TaCuO$_{3}$ (R$\bar{3}$c, No. 167) by SevenNet-l3i5+D3(BJ) (machine-learned potential) => isotropic shear modulus μ (Hill approximation) 53.32 GPa, polycrystalline Young's modulus (Hill) 148.0 GPa, frequency of the highest optical mode at Γ in the computed cell 806.0 cm⁻¹, ν$_{H}$ 0.388, longitudinal sound velocity v$_{l}$ (polycrystalline) 5.769 km/s, v$_{t}$ (polycrystal) 2.468 km/s
V$_{4}$HCl (P$\bar{1}$, No. 2) by PET-OMat-S (machine-learned potential) => isotropic shear modulus μ (Hill approximation) 52.51 GPa, polycrystalline Young's modulus (Hill) 136.2 GPa
ilmenite-type ZnSiO3 (R-3) by DFT-PBE => isotropic shear modulus μ (Hill approximation) 59.31 GPa, polycrystalline Young's modulus (Hill) 160.4 GPa, stiffness matrix element C11 400.0 GPa, stiffness matrix element C12 146.6 GPa, stiffness matrix element C13 77.41 GPa
Nb$_{2}$Ta$_{2}$HfC$_{5}$ (R3m, No. 160) by SevenNet-0 (machine-learned potential) => isotropic shear modulus μ (Hill approximation) 134.5 GPa, polycrystalline Young's modulus (Hill) 349.9 GPa, stiffness matrix element C11 456.6 GPa, stiffness matrix element C12 186.8 GPa, stiffness matrix element C13 229.2 GPa, stiffness matrix element C33 428.2 GPa
MgZnF4 (Cmmm) by PET-MAD-S 1.6 (machine-learned potential) => isotropic shear modulus μ (Hill approximation) 50.34 GPa, polycrystalline Young's modulus (Hill) 130.3 GPa
In$_{6}$PAs$_{2}$Sb$_{3}$ (Cm, No. 8) by MACE-MPA-0 (machine-learned potential) => isotropic shear modulus μ (Hill approximation) 16.17 GPa, polycrystalline Young's modulus (Hill) 42.96 GPa, ν$_{H}$ 0.328, longitudinal sound velocity v$_{l}$ (polycrystalline) 3.154 km/s, v$_{t}$ (polycrystal) 1.594 km/s, Debye temperature from elastic constants 177.7 K
PbK$_{4}$P$_{2}$ (R$\bar{3}$m, No. 166) by PET-OMat-S (machine-learned potential) => isotropic shear modulus μ (Hill approximation) 8.25 GPa, polycrystalline Young's modulus (Hill) 20.64 GPa, stiffness matrix element C11 25.84 GPa, stiffness matrix element C12 9.11 GPa, stiffness matrix element C13 6.25 GPa, stiffness matrix element C33 29.45 GPa
Cr$_{2}$YLaO$_{6}$ (R3, No. 146) by MACE-MPA-0 (machine-learned potential) => isotropic shear modulus μ (Hill approximation) 77.10 GPa, polycrystalline Young's modulus (Hill) 200.0 GPa, stiffness matrix element C11 302.3 GPa, stiffness matrix element C12 147.8 GPa, stiffness matrix element C13 102.5 GPa, stiffness matrix element C33 210.4 GPa
CuPtNiAl3 (Amm2) by PET-OMat-S (machine-learned potential) => isotropic shear modulus μ (Hill approximation) 50.54 GPa, polycrystalline Young's modulus (Hill) 136.4 GPa, ν$_{H}$ 0.350, longitudinal sound velocity v$_{l}$ (polycrystalline) 5.151 km/s, v$_{t}$ (polycrystal) 2.477 km/s, Debye temperature from elastic constants 349.2 K
Cs1 I2 Tl1 (P4/mmm, tetragonal) by DFT-PBE => isotropic shear modulus μ (Hill approximation) 4.59 GPa, polycrystalline Young's modulus (Hill) 12.30 GPa, stiffness matrix element C11 25.87 GPa, stiffness matrix element C12 6.25 GPa, stiffness matrix element C13 6.01 GPa
wurtzite GaN (P63mc) by DFT-PBEsol => isotropic shear modulus μ (Hill approximation) 105.0 GPa, polycrystalline Young's modulus (Hill) 265.0 GPa, stiffness matrix element C11 336.8 GPa, stiffness matrix element C12 124.9 GPa, stiffness matrix element C13 92.34 GPa, stiffness matrix element C33 375.3 GPa; vs expt.: shear modulus = 120 GPa (isotropic average), Young's modulus = 287 GPa (wurtzite), C11 = 391 GPa (wurtzite), C12 = 145 GPa (298 K), C13 = 106 GPa (wurtzite, single crystal, bulk), C33 = 398 GPa (wurtzite, single crystal, bulk)
Pd2InSn (P4/mmm) by PET-OMat-S (machine-learned potential) => isotropic shear modulus μ (Hill approximation) 18.10 GPa, polycrystalline Young's modulus (Hill) 51.20 GPa, stiffness matrix element C11 128.3 GPa, stiffness matrix element C12 81.12 GPa, stiffness matrix element C13 91.24 GPa, stiffness matrix element C33 116.0 GPa
MgSnN2 (P-4m2) by DFT-PBE => isotropic shear modulus μ (Hill approximation) 61.45 GPa, polycrystalline Young's modulus (Hill) 158.2 GPa, stiffness matrix element C11 247.3 GPa, stiffness matrix element C12 34.70 GPa, stiffness matrix element C13 96.37 GPa
ordered Sn$_{0.625}$Ge$_{0.375}$ (P$\bar{4}$3m, No. 215) by GFN1-xTB (tight binding) => isotropic shear modulus μ (Hill approximation) 20.43 GPa, polycrystalline Young's modulus (Hill) 55.34 GPa, stiffness matrix element C11 82.70 GPa, stiffness matrix element C12 53.56 GPa, stiffness matrix element C44 25.63 GPa, ν$_{H}$ 0.354
YSc2In2N5 (Cm) by MACE-MPA-0 (machine-learned potential) => isotropic shear modulus μ (Hill approximation) 105.7 GPa, polycrystalline Young's modulus (Hill) 261.3 GPa
NiO (Fm-3m) by PET-MAD-S 1.6 (machine-learned potential) => isotropic shear modulus μ (Hill approximation) 48.94 GPa, polycrystalline Young's modulus (Hill) 136.9 GPa, stiffness matrix element C11 284.7 GPa, stiffness matrix element C12 195.6 GPa, stiffness matrix element C44 52.10 GPa, ν$_{H}$ 0.399; vs expt.: shear modulus = 90.8 GPa (at 298 K, from the elastic constants), Young's modulus = 231.9 GPa (single crystal, 298 K), C11 = 344.6 GPa (bunsenite, single crystal, 298 K), C12 = 125 GPa (298 K, ultrasonic), C44 = 105 GPa (298 K, ultrasonic), Poisson's ratio = 0.28 (single crystal, 298 K)